At the AM05 level, antifluorite potassium hexabromoplatinate shows a volume of 31.2 Å³/atom. Experiment gives it a volume of 30.80 Å³/atom (diffraction).
According to PBE+D3, ordered Ga0.5Al0.5N in P3m1, no. 156 (+1% (0001) biaxial strain) has a volume of 11.2 Å³/atom.
According to rigid-ion Morse (force field), Ba2O9SrTi3 in Amm2, no. 38 (-1.5% uniaxial strain parallel to [100]) (remark: doubtful) has a volume of 12.5 Å³/atom.
At the PBE+D3(BJ) level, S2Se2SnW in P-6m2, no. 187 shows a volume of 20.7 Å³/atom.